Calculated properties

vanadium niobium carbide VNbC$_2$ (space group P$\bar{6}$m2, No. 187), at 5 GPa / DFT (PBEsol) / average volume per atom 9.7 Å³/atom
Pd1 Rb2 S1 Se1 (space group C2/m, No. 12), C2/m order with 50% unlike pairs / PET-MAD-S 1.6 (machine-learned potential) / polycrystalline shear modulus in the Voigt-Reuss-Hill approximation 16.96 GPa / VRH Young's modulus 43.50 GPa / maximum zone-centre vibrational frequency of the computational cell 298.8 cm^-1 / configurational energy (Imm2 ordering taken as zero) -1.303 meV/atom / ν$_H$ 0.283 / aggregate compressional wave velocity V$_P$ 3.475 km/s
N1 O1 V1 Y1 (space group P4/mmm, No. 123) / r2SCAN meta-GGA / CBM effective mass 0.37 mₑ
Pb5 S1 Te4 (space group R$\bar{3}$m, No. 166) / DFT (PBEsol) / heat of formation -0.40 eV per atom
Ba4Rh2AgAuN2 (space group P4/mmm), P4/mmm order with 100% unlike pairs / r2SCAN meta-GGA / density of states N(E) averaged over approximately E$_F$ ± 0.4 eV 0.398 states/eV per atom / configurational energy (I4/mmm ordering taken as zero) -0.100 meV/atom
indium lead iron chloride In$_2$PbFeCl$_6$ (space group R$\bar{3}$, No. 148), -2.4% uniaxial strain along [11-20], other dimensions held / MS-B86bl / magnetic moment 0.40 μB/atom
barium ruthenium trioxide (BaRuO$_3$) (space group P2$_1$/m, No. 11) / SCAN+rVV10 / average volume per atom 13.8 Å³/atom; vs experiment: BaRuO3 (R-3m): volume = 13.78 Å³/atom (diffraction)
Ga$_{2}$Au$_{2}$Ce (space group I4/mmm) / DFT-LDA / spin polarization near E$_F$ 65.95 %
Sb4SeS2 (space group R-3m) / r2SCAN+rVV10 / length of lattice vector a 4.064 angstrom / lattice constant c 39.62 angstrom / calculated density 5.541 g/cm^3 / average nearest-neighbor distance 2.787 angstrom
PbCd3SeTe3 (space group Pmm2), -0.5% biaxial strain in the (001) plane / WC / CBM effective mass 0.25 mₑ
V-Au compound VAu$_4$ (space group C2/m, No. 12), -0.8% biaxial strain in the (001) plane / DFT (PBEsol) / longest V–neighbour distance in the first coordination sphere 2.884 angstrom / ε$_⊥$ (normal to the (001) plane) 1.043 %
Pb5 Se2 Sn2 Te5 (space group R3m, No. 160) / SevenNet-l3i5 (machine-learned potential) (remark: without LO-TO splitting) / highest-frequency Γ mode without LO–TO splitting 141 cm^-1